Computed values

Formula, Symmetry, System, Theory, Remark, Highest phonon wavenumber at q = 0 (without LO–TO splitting) [1/cm], expt.
LaHBrI, #160, constrained to the LaFBrI lattice, rVV10, without LO-TO splitting, 842, -
purple plague (AuAl2), Fm-3m, -, HSE, without LO-TO splitting, 259, -
BaPbI, #166, uniaxial strain ε = +1% along [11-20], rVV10, without LO-TO splitting, 113, -
Ti3Ir2NiAl3, #189, ε_biax = +1.5% in the (0001) plane, HSE, without LO-TO splitting, 366, -
antiperovskite Sc3InN, -, "uniaxial strain ∥ [110]: -3.6%, transverse dimensions constant", HISS, without LO-TO splitting, 539, -
PtSn, #194, constrained to the TiSn lattice, GGA-PBEsol, without LO-TO splitting, 147, -
Ti3Pt, #223, ε_biax = +2% in the (111) plane, GGA-PBEsol, without LO-TO splitting, 307, -
hexagonal close-packed Ru, -, uniaxial strain ε = +1.5% along [11-20], HSE, without LO-TO splitting, 260, -
Ba2ScO3Cl, P4/nmm, -, GGA-PBEsol, without LO-TO splitting, 613, -
AgZn3InO5, P1, -, r²SCAN, without LO-TO splitting, 597, -
Sc4Zr2Al2ON, #139, constrained to the Sc4Zr2In2ON lattice, r²SCAN, without LO-TO splitting, 515, -
TiNiSi, #129, -, GGA-PBEsol, without LO-TO splitting, 409, -
moganite (SiO2), -, ε_biax = +0.5% in the (010) plane, r²SCAN, without LO-TO splitting, 1201, "unstrained SiO2 (rutile (stishovite), P42/mnm): highest zone-centre phonon = 967 cm⁻¹ (Raman scattering)"
SnTiSi2O7, #5, -, SevenNet-0 (machine-learned potential), without LO-TO splitting, 953, -
Sr2Ca4TeSe5, #5, -, HSE, without LO-TO splitting, 227, -
La3Se2SF3, R32, on the lattice of Y3Se2SF3, r²SCAN, without LO-TO splitting, 455, -
TaIn2F8, C2/m, -, rVV10, without LO-TO splitting, 674, -
KLaZr2O6, #123, -, SevenNet-0 (machine-learned potential), without LO-TO splitting, 743, -
PdNi4AlP, #123, -, GGA-PBEsol, without LO-TO splitting, 405, -
ordered Cd0.25Zn0.75Se0.75Te0.25, #156, -, SevenNet-0 (machine-learned potential), without LO-TO splitting, 203, -
Ba2AlBiO6, #225, -, GGA-PBEsol, without LO-TO splitting, 675, -
CeAgO, #129, -, MACE-MPA-0 (machine-learned potential), without LO-TO splitting, 378, -
AuAg2, #12, "(001) in-plane biaxial strain of -2.25%, no out-of-plane cell relaxation", CHGNet 0.3.0 (machine-learned potential), without LO-TO splitting, 166, -
ordered PdTeSe0.5S0.5, #6, -, GGA-PBEsol, without LO-TO splitting, 242, -